Relaxed structures from a DFT study of Y on C's site in Si2CN4 (Aea2)

They can include metastable forms and reference structures, such as a clean host or a free molecule. Learned potentials proposed many of the starting structures, and made any amorphous part.

A periodic cell (C11N48Si24Y, charge +2, atomic moments summing to 0.6 μB), relaxed in r2SCAN with forces of up to 0.23 eV/Å left:
84
Lattice="10.9346 0 0 5.4673 -6.963 -7.2743 5.4673 6.963 -7.2743" pbc="T T T"
C 16.334 0.052 -14.307
N 18.987 1.271 -11.968
N 13.672 -1.28 -11.901
C 19.136 0.08 -11.883
N 13.554 1.12 -11.787
N 19.29 -1.111 -11.746
C 13.636 -0.075 -11.692
Si 7.618 -4.158 -9.759
Si 13.083 -4.149 -9.675
Si 15.862 -2.871 -9.672
Si 10.325 -2.815 -9.678
Si 11.459 2.794 -9.656
Si 16.865 2.816 -9.693
Si 8.711 4.084 -9.707
Si 14.17 4.185 -9.705
C 16.392 -0.035 -9.46
N 10.648 -1.188 -9.367
N 16.345 -1.249 -9.443
C 10.863 -0.002 -9.378
N 16.431 1.18 -9.441
N 11.081 1.185 -9.331
N 17.014 -4.009 -8.962
N 14.307 -3.135 -8.964
N 7.486 3.119 -8.961
N 15.72 3.918 -8.958
N 11.56 -3.774 -8.948
N 8.804 -3.238 -8.937
N 12.987 3.18 -8.947
N 10.234 3.807 -8.946
Si 5.891 -4.54 -7.296
Si 11.434 -4.069 -7.27
Si 8.59 -2.908 -7.261
Si 14.215 -2.783 -7.277
Si 7.58 2.767 -7.277
Si 13.19 2.9 -7.261
Si 10.369 4.162 -7.275
Si 15.881 4.457 -7.306
N 5.929 -6.414 -7.166
N 5.654 6.166 -7.141
N 11.215 -5.771 -6.997
N 8.126 -1.29 -6.968
N 14.085 -1.101 -7.01
C 8.004 -0.084 -6.991
C 13.819 0.084 -6.997
N 7.871 1.126 -6.958
N 10.358 5.887 -7.009
Y 7.858 6.415 -6.975
N 13.573 1.272 -6.932
N 7.454 -4.074 -6.545
N 12.907 -3.628 -6.519
N 15.67 -3.444 -6.536
N 10.133 -3.226 -6.524
N 11.633 3.286 -6.538
N 6.124 3.381 -6.526
N 8.81 3.804 -6.537
N 14.352 4.01 -6.549
Si 13.094 -4.073 -4.866
Si 4.939 -2.887 -4.895
Si 10.344 -2.811 -4.859
Si 5.903 2.824 -4.884
Si 11.451 2.837 -4.884
Si 7.627 -4.188 -4.817
N 5.378 -1.246 -4.768
C 5.438 -0.035 -4.792
N 5.493 1.176 -4.78
Si 8.686 4.016 -4.804
Si 14.171 4.249 -4.844
C 10.899 0.012 -4.702
N 11.112 1.2 -4.703
N 10.692 -1.175 -4.65
N 6.116 -3.864 -4.078
N 11.575 -3.766 -4.098
N 8.834 -3.194 -4.105
N 3.401 -3.125 -4.109
N 7.445 3.086 -4.099
N 12.943 3.239 -4.13
N 4.729 3.807 -4.085
N 10.208 3.753 -4.092
C 2.733 -0.048 -2.355
N 2.66 1.143 -2.425
N 8.268 -1.173 -2.178
C 8.148 0.024 -2.154
N 8.018 1.22 -2.055
N 2.791 -1.235 -2.015

A periodic cell (C11N48Si24Y, charge +2, atomic moments summing to 0.6 μB), relaxed in r2SCAN with forces of up to 0.26 eV/Å left:
84
Lattice="10.9346 0 0 5.4673 -6.963 -7.2743 5.4673 6.963 -7.2743" pbc="T T T"
C 16.351 0.019 -14.297
Y 11.186 -0.515 -12.064
N 13.64 -1.288 -11.989
N 19.709 -0.993 -11.865
C 13.741 -0.072 -11.884
C 19.165 0.117 -11.932
N 18.771 1.238 -11.936
N 13.456 1.094 -11.727
Si 7.664 -4.159 -9.762
Si 13.124 -4.154 -9.71
Si 10.374 -2.844 -9.693
Si 15.89 -2.841 -9.708
Si 11.486 2.865 -9.675
Si 16.893 2.862 -9.727
Si 8.725 4.153 -9.731
Si 14.193 4.189 -9.744
N 10.851 -1.179 -9.589
N 16.357 -1.209 -9.479
C 16.404 0.006 -9.513
N 16.447 1.22 -9.519
C 10.941 0.02 -9.366
N 11.068 1.213 -9.345
N 17.046 -3.963 -8.987
N 11.592 -3.791 -8.976
N 8.841 -3.155 -8.982
N 14.334 -3.129 -8.999
N 7.513 3.147 -9.003
N 13.022 3.173 -8.979
N 10.259 3.832 -8.981
N 15.738 3.944 -8.991
Si 15.924 4.489 -7.351
Si 5.934 -4.518 -7.331
Si 11.416 -4.121 -7.29
Si 8.613 -2.878 -7.289
Si 14.228 -2.814 -7.308
Si 7.629 2.8 -7.323
Si 13.231 2.874 -7.293
Si 10.417 4.153 -7.293
N 11.086 -5.754 -7.005
N 8.121 -1.276 -6.998
N 14.08 -1.138 -7.013
C 7.96 -0.074 -7.039
C 13.868 0.057 -7.028
N 7.777 1.125 -7.034
N 13.672 1.255 -6.997
N 10.668 5.794 -6.957
N 5.405 6.209 -6.982
N 5.605 -6.377 -6.752
N 7.472 -4.036 -6.571
N 12.922 -3.676 -6.561
N 15.688 -3.456 -6.562
N 10.168 -3.157 -6.57
N 11.683 3.212 -6.571
N 6.167 3.409 -6.562
N 8.923 3.665 -6.559
N 14.389 4.002 -6.589
Si 7.664 -4.196 -4.864
Si 13.068 -4.026 -4.892
Si 4.95 -2.895 -4.928
Si 10.343 -2.755 -4.902
Si 5.971 2.802 -4.941
Si 11.505 2.854 -4.899
Si 8.739 4.013 -4.895
Si 14.223 4.25 -4.898
N 5.38 -1.246 -4.787
C 5.444 -0.035 -4.8
N 5.5 1.181 -4.78
N 10.602 -1.107 -4.676
C 10.928 0.054 -4.667
N 11.254 1.215 -4.607
N 4.835 3.893 -4.152
N 6.131 -3.898 -4.116
N 11.582 -3.682 -4.125
N 3.433 -3.188 -4.136
N 8.853 -3.202 -4.141
N 7.49 3.102 -4.135
N 12.993 3.33 -4.136
N 10.25 3.781 -4.129
N 8.24 -1.18 -2.254
C 2.771 0.004 -2.295
N 2.705 1.208 -2.347
N 2.847 -1.196 -2.191
C 8.153 0.019 -2.2
N 8.057 1.217 -2.078

A periodic cell (C11N48Si24Y, charge -1), relaxed in r2SCAN:
84
Lattice="10.9346 0 0 5.4673 -6.963 -7.2743 5.4673 6.963 -7.2743" pbc="T T T"
C 10.991 -0.029 -14.382
C 16.33 0.109 -14.429
N 19.019 1.184 -12.007
N 13.765 -1.186 -11.883
C 13.656 0.012 -11.914
N 13.508 1.211 -11.882
Y 9.93 0.434 -11.785
N 9.612 -1.707 -11.227
Si 10.251 -2.752 -9.915
Si 16.902 2.841 -9.766
Si 8.695 4.179 -9.758
Si 7.6 -4.133 -9.722
Si 13.065 -4.056 -9.716
Si 15.829 -2.783 -9.724
Si 11.425 2.8 -9.692
Si 14.158 4.202 -9.712
N 11.011 1.146 -9.593
N 16.291 -1.18 -9.469
C 16.42 0.02 -9.497
N 16.537 1.218 -9.444
C 10.9 -0.013 -9.144
N 16.997 -3.814 -8.966
N 11.568 -3.625 -9.027
N 8.825 -3.224 -8.957
N 14.306 -3.091 -8.983
N 7.462 3.247 -9.001
N 12.939 3.222 -8.963
N 10.208 3.787 -8.983
N 15.67 3.788 -8.976
N 10.708 -1.161 -8.889
Si 11.391 -4.005 -7.365
Si 7.689 2.822 -7.357
Si 5.934 -4.133 -7.289
Si 8.659 -2.793 -7.322
Si 14.136 -2.757 -7.298
N 8.241 1.223 -7.26
Si 13.12 2.913 -7.268
Si 15.891 4.077 -7.296
Si 10.371 4.235 -7.32
N 10.989 -5.659 -7.179
C 8.202 0.017 -7.17
N 5.443 5.737 -7.139
N 10.716 5.869 -7.094
N 8.173 -1.183 -7.037
N 13.928 -1.091 -7.031
C 13.682 0.088 -7.044
N 13.449 1.274 -7.004
N 5.55 -5.789 -6.863
N 12.88 -3.656 -6.575
N 6.16 3.078 -6.567
N 11.598 3.283 -6.558
N 8.86 3.831 -6.569
N 7.447 -3.783 -6.544
N 15.648 -3.181 -6.546
N 10.158 -3.11 -6.543
N 14.374 3.846 -6.508
N 6.377 0.833 -4.992
Si 13.089 -4.225 -4.913
Si 7.625 -4.13 -4.872
Si 4.861 -2.852 -4.862
Si 10.342 -2.767 -4.876
Si 6.087 2.517 -4.906
Si 11.447 2.899 -4.888
Si 8.695 4.146 -4.886
C 5.854 -0.226 -4.758
Si 14.443 3.886 -4.754
C 10.863 0.066 -4.671
N 11.053 1.257 -4.7
N 10.67 -1.124 -4.586
N 5.384 -1.302 -4.476
N 3.334 -3.097 -4.153
N 6.05 -3.927 -4.143
N 11.552 -3.74 -4.149
N 8.801 -3.117 -4.119
N 7.503 3.176 -4.14
N 12.93 3.253 -4.114
N 10.211 3.832 -4.129
N 4.704 2.866 -4.035
C 2.666 0.01 -2.203
C 8.161 0.07 -2.174
N 2.365 1.174 -2.2
N 2.94 -1.161 -2.127
N 8.352 -1.127 -2.142
N 7.98 1.262 -2.14

A periodic cell (C11N48Si24Y, charge +3), relaxed in HSE06:
84
Lattice="10.9346 0 0 5.4673 -6.963 -7.2743 5.4673 6.963 -7.2743" pbc="T T T"
C 16.43 -0.049 -14.31
N 10.968 0.099 -13.978
N 13.769 -1.189 -11.912
C 13.671 0.005 -11.902
N 18.953 1.209 -11.851
N 19.251 -1.169 -11.76
C 19.103 0.021 -11.828
N 13.577 1.2 -11.849
Si 7.658 -4.183 -9.702
Si 13.13 -4.077 -9.696
Si 10.391 -2.841 -9.674
Si 15.835 -2.709 -9.708
Si 11.481 2.753 -9.68
Si 16.918 2.855 -9.697
Si 8.771 4.088 -9.681
Si 14.174 4.129 -9.707
N 16.358 -1.157 -9.369
C 10.952 -0.055 -9.403
C 16.419 0.048 -9.426
N 11.21 1.115 -9.418
N 16.487 1.242 -9.426
N 10.7 -1.228 -9.328
N 16.996 -3.862 -8.972
N 15.715 3.891 -8.958
N 11.612 -3.84 -8.949
N 8.875 -3.287 -8.93
N 14.34 -3.104 -8.936
N 7.486 3.228 -8.935
N 12.981 3.205 -8.92
N 10.253 3.703 -8.927
N 16.181 6.164 -7.437
Si 11.462 -4.191 -7.265
Si 5.995 -4.015 -7.252
Si 8.728 -2.828 -7.276
Si 7.652 2.818 -7.266
Si 10.412 4.1 -7.26
Si 15.847 4.191 -7.274
Si 14.158 -2.764 -7.247
Si 13.161 2.842 -7.241
C 8.114 -0.022 -7.068
N 11.134 -5.823 -7.01
N 8.328 -1.207 -7.049
C 13.747 0.056 -6.985
N 7.89 1.158 -7.039
N 13.635 1.251 -6.959
N 10.801 5.725 -7.031
N 13.868 -1.138 -6.946
N 7.496 -3.815 -6.517
N 12.965 -3.766 -6.518
N 10.228 -3.218 -6.53
N 15.676 -3.207 -6.487
N 11.623 3.12 -6.496
N 6.157 3.32 -6.506
N 8.898 3.737 -6.516
N 14.341 3.917 -6.514
Si 10.387 -2.842 -4.875
Si 8.71 4.158 -4.862
Si 7.665 -4.168 -4.823
Si 13.135 -4.129 -4.84
Si 4.95 -2.805 -4.801
Si 5.975 2.847 -4.841
Si 11.447 2.842 -4.823
Si 14.182 4.195 -4.806
N 10.75 -1.147 -4.71
C 5.48 0.013 -4.663
N 5.601 1.208 -4.658
N 5.368 -1.183 -4.612
C 10.887 0.029 -4.63
N 10.996 1.217 -4.32
N 6.155 -3.81 -4.078
N 11.621 -3.727 -4.088
N 3.422 -3.158 -4.085
N 8.874 -3.145 -4.105
N 12.979 3.15 -4.088
N 7.502 3.18 -4.094
N 4.76 3.801 -4.079
N 10.233 3.829 -4.088
N 8.364 -1.131 -2.215
C 2.68 -0.05 -2.155
C 8.168 0.042 -2.221
N 3.05 -1.169 -2.14
N 2.141 1.064 -2.106
N 8.292 1.263 -2.138
Y 10.702 0.737 -1.887

A periodic cell (C11N48Si24Y, charge +2, net moment 1 μB), relaxed in HSE06 with forces of up to 0.11 eV/Å left:
84
Lattice="10.9346 0 0 5.4673 -6.963 -7.2743 5.4673 6.963 -7.2743" pbc="T T T"
C 16.376 0.043 -14.291
N 18.999 1.228 -11.927
N 13.849 -1.22 -11.847
C 13.683 -0.036 -11.79
C 19.113 0.04 -11.84
N 19.219 -1.148 -11.703
N 13.522 1.15 -11.677
Si 7.666 -4.147 -9.683
Si 13.062 -4.062 -9.657
Si 8.745 4.073 -9.662
Si 14.242 4.223 -9.677
Si 15.888 -2.88 -9.639
Si 10.336 -2.729 -9.634
Si 16.93 2.77 -9.637
Si 11.513 2.858 -9.627
N 16.34 -1.248 -9.382
N 10.6 -1.083 -9.363
C 16.39 -0.043 -9.395
N 16.436 1.168 -9.363
C 10.918 0.074 -9.347
N 11.231 1.232 -9.272
N 17.043 -4.011 -8.922
N 11.58 -3.671 -8.899
N 8.829 -3.192 -8.886
N 14.352 -3.201 -8.906
N 7.531 3.102 -8.907
N 13.028 3.329 -8.888
N 10.267 3.832 -8.914
N 15.833 3.996 -8.923
N 16.533 -6.416 -7.513
Si 5.934 -4.509 -7.241
Si 11.421 -4.089 -7.24
Si 8.602 -2.88 -7.202
Si 14.218 -2.81 -7.229
Si 7.654 2.8 -7.207
Si 13.238 2.909 -7.223
Si 10.419 4.173 -7.23
Si 15.941 4.478 -7.176
N 5.398 6.243 -7.075
N 11.094 -5.735 -7.017
N 14.039 -1.119 -7.012
C 13.84 0.073 -7.029
N 13.651 1.266 -7.002
N 10.714 5.82 -6.987
N 8.155 -1.262 -6.901
C 8.009 -0.064 -6.94
N 7.848 1.131 -6.92
N 7.46 -4.019 -6.496
N 12.913 -3.663 -6.477
N 15.687 -3.436 -6.489
N 10.163 -3.171 -6.483
N 11.688 3.236 -6.501
N 6.179 3.402 -6.472
N 8.931 3.711 -6.475
N 14.409 3.991 -6.492
Si 4.964 -2.861 -4.852
Si 7.664 -4.221 -4.78
Si 13.134 -4.111 -4.829
Si 10.385 -2.861 -4.826
Si 5.947 2.866 -4.828
Si 11.487 2.864 -4.848
Si 8.728 4.11 -4.808
Si 14.191 4.233 -4.788
N 5.329 -1.193 -4.729
C 5.436 0.009 -4.737
C 10.961 -0.012 -4.716
N 5.535 1.212 -4.706
N 11.129 1.168 -4.665
N 10.831 -1.205 -4.493
N 3.435 -3.162 -4.068
N 8.875 -3.169 -4.062
N 7.48 3.165 -4.065
N 12.986 3.187 -4.076
N 6.17 -3.786 -4.036
N 11.617 -3.785 -4.039
N 10.242 3.729 -4.046
N 4.755 3.838 -4.033
N 2.643 1.134 -2.279
N 8.77 -1.008 -2.219
C 2.81 -0.043 -2.222
C 8.22 0.093 -2.179
N 2.671 -1.257 -2.121
Y 11.181 -0.63 -2.074
N 7.815 1.2 -2.098

A periodic cell (C11N48Si24Y, charge +1), relaxed in HSE06:
84
Lattice="10.9346 0 0 5.4673 -6.963 -7.2743 5.4673 6.963 -7.2743" pbc="T T T"
C 16.374 0.044 -14.292
N 18.986 1.219 -11.912
N 13.855 -1.217 -11.83
C 13.681 -0.033 -11.787
C 19.119 0.033 -11.842
N 19.24 -1.155 -11.715
N 13.521 1.153 -11.678
Si 7.664 -4.145 -9.68
Si 13.056 -4.069 -9.655
Si 8.746 4.085 -9.668
Si 14.254 4.223 -9.667
Si 15.893 -2.888 -9.63
Si 10.332 -2.735 -9.632
Si 16.925 2.795 -9.625
Si 11.517 2.861 -9.625
N 16.326 -1.241 -9.386
N 10.608 -1.087 -9.378
C 16.392 -0.036 -9.395
C 10.917 0.072 -9.36
N 16.455 1.175 -9.363
N 11.223 1.232 -9.283
N 17.043 -4.021 -8.93
N 11.576 -3.666 -8.889
N 8.823 -3.178 -8.883
N 14.35 -3.21 -8.909
N 7.534 3.12 -8.906
N 13.032 3.319 -8.888
N 10.267 3.83 -8.913
N 15.833 4.006 -8.919
N 16.427 -6.315 -7.484
Si 5.912 -4.622 -7.25
Si 11.416 -4.083 -7.231
Si 8.588 -2.884 -7.195
Si 14.234 -2.835 -7.226
Si 7.642 2.815 -7.205
Si 13.244 2.901 -7.221
Si 10.422 4.169 -7.228
Si 15.96 4.546 -7.161
N 5.536 6.176 -7.13
N 11.079 -5.731 -7.015
N 14.034 -1.139 -7.011
C 13.83 0.052 -7.031
N 13.631 1.245 -7.009
N 10.727 5.818 -6.991
N 8.162 -1.253 -6.903
C 8.019 -0.055 -6.946
N 7.868 1.141 -6.932
N 7.453 -4.015 -6.496
N 12.915 -3.674 -6.474
N 15.696 -3.448 -6.493
N 10.16 -3.164 -6.476
N 11.686 3.228 -6.5
N 6.165 3.377 -6.472
N 8.93 3.719 -6.474
N 14.411 3.962 -6.489
Si 4.967 -2.876 -4.867
Si 7.662 -4.216 -4.79
Si 13.132 -4.118 -4.824
Si 10.383 -2.855 -4.814
Si 5.946 2.859 -4.835
Si 11.483 2.863 -4.843
Si 8.725 4.115 -4.806
Si 14.195 4.218 -4.8
N 5.326 -1.203 -4.731
C 5.44 -0.002 -4.737
C 10.96 -0.01 -4.705
N 5.547 1.2 -4.7
N 11.127 1.171 -4.666
N 10.825 -1.202 -4.494
N 3.44 -3.173 -4.071
N 8.873 -3.171 -4.058
N 7.478 3.168 -4.063
N 12.98 3.196 -4.074
N 6.171 -3.789 -4.032
N 11.616 -3.787 -4.038
N 10.238 3.734 -4.044
N 4.752 3.823 -4.027
C 2.835 -0.026 -2.251
N 2.69 1.156 -2.304
N 2.717 -1.237 -2.156
N 8.725 -1.011 -2.22
C 8.19 0.091 -2.18
N 7.774 1.197 -2.114
Y 11.159 -0.524 -1.988

A periodic cell (C11N48Si24Y, net moment 1 μB), relaxed in HSE06 with forces of up to 0.17 eV/Å left:
84
Lattice="10.9346 0 0 5.4673 -6.963 -7.2743 5.4673 6.963 -7.2743" pbc="T T T"
C 16.398 -0.004 -14.333
Y 10.896 -0.02 -12.598
N 13.195 1.115 -11.96
N 19.579 -1.122 -11.935
C 13.682 0.001 -11.916
C 19.103 -0.004 -11.897
N 14.003 -1.144 -11.845
N 18.797 1.146 -11.836
Si 7.673 -4.137 -9.706
Si 13.171 -4.143 -9.709
Si 10.426 -2.864 -9.72
Si 15.89 -2.824 -9.709
Si 16.9 2.835 -9.697
Si 11.442 2.86 -9.718
Si 8.692 4.141 -9.704
Si 14.195 4.138 -9.701
N 10.828 -1.198 -9.582
N 11.039 1.195 -9.577
N 16.276 -1.189 -9.511
C 10.934 -0.001 -9.535
C 16.395 0.004 -9.52
N 16.514 1.196 -9.501
N 17.107 -3.77 -8.953
N 8.915 -3.181 -8.967
N 14.372 -3.162 -8.956
N 7.491 3.162 -8.956
N 12.953 3.177 -8.968
N 10.214 3.781 -8.952
N 11.652 -3.785 -8.95
N 15.694 3.788 -8.949
Si 11.473 -4.153 -7.279
Si 5.921 -4.101 -7.265
Si 8.737 -2.825 -7.292
Si 14.181 -2.785 -7.284
Si 7.673 2.779 -7.285
Si 13.137 2.826 -7.291
Si 10.391 4.143 -7.28
Si 15.955 4.159 -7.249
N 13.626 -1.2 -7.074
C 8.3 -0.001 -7.087
C 13.568 -0.003 -7.084
N 8.238 1.194 -7.087
N 13.482 1.191 -7.057
N 11.074 -5.776 -7.024
N 8.389 -1.196 -7.049
N 10.787 5.77 -7.033
N 5.191 -5.526 -6.81
N 5.636 5.602 -6.787
N 7.499 -3.759 -6.555
N 6.134 2.944 -6.556
N 14.364 3.76 -6.551
N 12.992 -3.807 -6.53
N 10.25 -3.187 -6.535
N 15.725 -2.951 -6.543
N 11.616 3.179 -6.537
N 8.871 3.8 -6.535
Si 7.617 -4.124 -4.892
Si 13.092 -4.132 -4.855
Si 10.369 -2.815 -4.858
Si 6.038 2.765 -4.865
Si 11.492 2.811 -4.861
Si 8.767 4.134 -4.862
Si 14.243 4.118 -4.895
Si 4.89 -2.758 -4.85
N 10.644 -1.167 -4.604
C 10.929 -0.002 -4.623
N 11.214 1.164 -4.602
C 5.467 0.003 -4.459
N 5.147 -1.151 -4.422
N 5.787 1.156 -4.42
N 6.124 -3.735 -4.119
N 11.603 -3.745 -4.102
N 8.875 -3.258 -4.103
N 3.407 -3.24 -4.097
N 7.518 3.247 -4.1
N 12.986 3.25 -4.104
N 4.801 3.732 -4.118
N 10.257 3.744 -4.107
N 2.845 -1.192 -2.217
N 8.316 -1.196 -2.234
C 2.708 -0.001 -2.234
C 8.214 0 -2.243
N 2.591 1.194 -2.223
N 8.089 1.193 -2.228

A periodic cell (C11N48Si24Y, charge -1), relaxed in HSE06 with forces of up to 0.20 eV/Å left:
84
Lattice="10.9346 0 0 5.4673 -6.963 -7.2743 5.4673 6.963 -7.2743" pbc="T T T"
C 16.41 0.012 -14.343
N 19.055 1.145 -12.041
N 13.792 -1.171 -11.907
C 13.656 0.022 -11.932
N 13.532 1.213 -11.888
C 19.164 -0.01 -11.591
N 19.357 -1.149 -11.344
Si 7.742 -4.008 -9.787
Si 11.443 2.822 -9.776
Si 13.203 -4.136 -9.707
Si 10.476 -2.796 -9.746
Si 15.934 -2.757 -9.717
N 10.908 1.215 -9.687
Si 16.949 2.906 -9.692
Si 14.181 4.077 -9.713
Si 8.758 4.236 -9.741
C 10.936 0.016 -9.599
N 10.953 -1.179 -9.478
N 16.141 -1.086 -9.468
C 16.389 0.084 -9.475
N 16.628 1.262 -9.44
N 11.69 -3.782 -8.965
N 17.191 -3.653 -8.994
N 14.425 -3.187 -8.965
N 8.98 -3.119 -8.964
N 12.969 3.09 -8.986
N 7.531 3.287 -8.977
N 10.268 3.825 -8.988
N 15.695 3.834 -8.927
N 12.775 0.836 -7.42
Si 6.043 -4.22 -7.331
Si 11.505 -4.131 -7.293
Si 8.791 -2.766 -7.299
Si 14.27 -2.847 -7.283
Si 13.046 2.521 -7.327
Si 7.688 2.891 -7.309
Si 10.437 4.146 -7.307
C 13.293 -0.218 -7.187
Si 15.63 3.881 -7.173
N 5.584 -5.771 -7.146
C 8.274 0.064 -7.103
N 8.082 1.247 -7.136
N 11.098 -5.759 -7.042
N 8.471 -1.119 -7.024
N 10.826 5.784 -7.045
Y 14.697 -6.542 -6.921
N 13.765 -1.288 -6.915
N 13.076 -3.915 -6.565
N 7.578 -3.729 -6.566
N 15.792 -3.102 -6.567
N 11.633 3.182 -6.558
N 10.327 -3.124 -6.536
N 14.426 2.873 -6.454
N 6.205 3.243 -6.535
N 8.923 3.824 -6.548
N 15.003 5.254 -6.383
Si 14.356 4.207 -5.078
Si 7.701 -4.121 -4.913
Si 4.972 -2.78 -4.9
Si 10.443 -2.759 -4.856
Si 6.067 2.826 -4.867
Si 11.538 2.905 -4.861
Si 8.771 4.18 -4.87
Si 13.177 -4.163 -4.842
N 5.257 -1.153 -4.555
N 10.778 -1.12 -4.578
C 5.534 0.011 -4.622
C 10.976 0.069 -4.603
N 5.836 1.168 -4.62
N 11.162 1.254 -4.573
N 13.034 3.345 -4.173
N 6.207 -3.713 -4.145
N 11.665 -3.738 -4.11
N 3.461 -3.181 -4.128
N 8.933 -3.178 -4.118
N 7.599 3.157 -4.108
N 4.838 3.735 -4.106
N 10.293 3.864 -4.127
N 8.249 -1.215 -2.28
C 2.794 0.106 -2.305
N 2.66 1.294 -2.334
N 2.948 -1.091 -2.248
C 8.16 -0.027 -2.247
N 8.126 1.171 -2.01

A periodic cell (C11N48Si24Y, net moment 1 μB), relaxed in HSE06 with forces of up to 0.30 eV/Å left:
84
Lattice="10.9346 0 0 5.4673 -6.963 -7.2743 5.4673 6.963 -7.2743" pbc="T T T"
C 16.425 -0.003 -14.346
N 19.035 1.131 -12.056
N 13.789 -1.178 -11.903
C 13.659 0.015 -11.935
N 13.532 1.207 -11.911
C 19.155 -0.016 -11.581
N 19.355 -1.157 -11.351
Si 7.759 -4.01 -9.795
Si 10.489 -2.79 -9.752
Si 11.447 2.816 -9.776
Si 13.206 -4.139 -9.715
Si 15.93 -2.746 -9.733
N 10.91 1.212 -9.679
Si 16.948 2.906 -9.691
Si 14.182 4.071 -9.719
Si 8.76 4.227 -9.736
C 10.946 0.014 -9.591
N 10.968 -1.181 -9.47
N 16.148 -1.087 -9.456
C 16.384 0.087 -9.468
N 16.612 1.267 -9.435
N 11.695 -3.787 -8.971
N 17.199 -3.642 -9
N 14.431 -3.193 -8.97
N 8.989 -3.116 -8.97
N 12.974 3.087 -8.988
N 7.53 3.281 -8.978
N 10.274 3.824 -8.992
N 15.698 3.849 -8.931
N 12.824 0.838 -7.408
Si 6.082 -4.099 -7.342
Si 11.508 -4.14 -7.301
Si 14.256 -2.855 -7.293
Si 8.817 -2.752 -7.306
Si 13.05 2.528 -7.329
Si 7.69 2.89 -7.31
Si 10.438 4.134 -7.309
C 13.331 -0.22 -7.176
Si 15.643 3.904 -7.184
C 8.266 0.062 -7.095
N 8.071 1.244 -7.128
N 11.136 -5.776 -7.042
N 5.451 -5.632 -7.027
N 8.46 -1.123 -7.013
N 10.847 5.77 -7.045
Y 14.502 -6.581 -6.906
N 13.794 -1.295 -6.902
N 13.081 -3.932 -6.569
N 7.598 -3.735 -6.578
N 15.779 -3.143 -6.56
N 11.632 3.169 -6.56
N 8.924 3.824 -6.551
N 10.337 -3.131 -6.541
N 14.417 2.934 -6.456
N 6.206 3.26 -6.538
N 15.023 5.298 -6.393
Si 14.358 4.206 -5.07
Si 7.71 -4.125 -4.909
Si 4.969 -2.791 -4.885
Si 10.449 -2.762 -4.86
Si 6.067 2.824 -4.875
Si 11.541 2.891 -4.864
Si 8.774 4.174 -4.873
Si 13.173 -4.16 -4.841
C 5.525 0.008 -4.655
N 5.255 -1.159 -4.604
N 10.785 -1.128 -4.578
C 10.981 0.062 -4.601
N 5.817 1.167 -4.64
N 11.166 1.246 -4.559
N 13.04 3.335 -4.176
N 6.212 -3.719 -4.148
N 11.666 -3.743 -4.11
N 3.463 -3.193 -4.122
N 8.936 -3.18 -4.123
N 7.602 3.145 -4.115
N 4.846 3.747 -4.116
N 10.299 3.86 -4.134
N 8.245 -1.22 -2.269
N 2.95 -1.093 -2.253
C 8.16 -0.031 -2.253
C 2.791 0.101 -2.295
N 2.632 1.289 -2.29
N 8.133 1.166 -1.997

A periodic cell (C11N48Si24Y, charge +2, net moment 1 μB), relaxed in DD-RSH-CAM:
84
Lattice="10.9346 0 0 5.4673 -6.963 -7.2743 5.4673 6.963 -7.2743" pbc="T T T"
C 16.383 0.032 -14.306
N 13.881 -1.2 -11.856
N 18.946 1.215 -11.899
C 13.678 -0.029 -11.825
C 19.114 0.039 -11.848
N 19.272 -1.139 -11.75
N 13.48 1.146 -11.747
Si 7.666 -4.134 -9.668
Si 13.075 -4.069 -9.651
Si 8.748 4.081 -9.655
Si 14.226 4.204 -9.663
Si 15.876 -2.859 -9.63
Si 10.355 -2.753 -9.629
Si 11.502 2.842 -9.624
Si 16.931 2.783 -9.626
N 16.295 -1.22 -9.4
N 10.64 -1.108 -9.391
C 10.928 0.05 -9.389
C 16.387 -0.027 -9.413
N 16.475 1.173 -9.385
N 11.215 1.208 -9.338
N 17.05 -3.964 -8.905
N 11.595 -3.691 -8.883
N 8.848 -3.203 -8.875
N 14.355 -3.208 -8.889
N 7.515 3.153 -8.888
N 13.012 3.308 -8.875
N 10.254 3.798 -8.896
N 15.81 3.975 -8.91
N 16.525 -6.444 -7.531
Si 5.939 -4.438 -7.229
Si 11.43 -4.108 -7.226
Si 8.625 -2.861 -7.2
Si 14.207 -2.81 -7.217
Si 7.655 2.811 -7.2
Si 13.226 2.893 -7.212
Si 10.417 4.168 -7.222
Si 15.936 4.456 -7.168
N 5.402 6.211 -7.101
N 11.12 -5.756 -7.025
N 14.002 -1.124 -7.013
C 8.047 -0.045 -6.971
C 13.805 0.06 -7.029
N 7.867 1.139 -6.959
N 13.611 1.244 -7.002
N 10.705 5.82 -7.019
N 8.223 -1.231 -6.931
N 7.453 -3.957 -6.48
N 12.919 -3.678 -6.461
N 15.681 -3.407 -6.468
N 10.169 -3.195 -6.468
N 11.685 3.243 -6.479
N 6.183 3.394 -6.456
N 8.932 3.715 -6.462
N 14.411 3.95 -6.477
Si 7.66 -4.207 -4.776
Si 13.13 -4.117 -4.812
Si 10.382 -2.858 -4.817
Si 4.958 -2.849 -4.829
Si 5.957 2.861 -4.817
Si 11.481 2.868 -4.831
Si 8.729 4.125 -4.8
Si 14.196 4.224 -4.782
N 5.293 -1.18 -4.716
C 5.446 0.009 -4.732
C 10.948 -0.003 -4.716
N 5.592 1.198 -4.708
N 11.143 1.164 -4.661
N 10.79 -1.188 -4.509
N 3.441 -3.187 -4.05
N 12.972 3.213 -4.053
N 6.176 -3.765 -4.022
N 11.625 -3.752 -4.02
N 8.885 -3.193 -4.044
N 7.477 3.198 -4.048
N 10.231 3.723 -4.028
N 4.746 3.802 -4.02
N 2.59 1.137 -2.272
N 2.708 -1.237 -2.159
N 8.737 -1.032 -2.214
C 2.8 -0.026 -2.238
C 8.228 0.081 -2.198
Y 11.175 -0.653 -2.072
N 7.869 1.197 -2.147
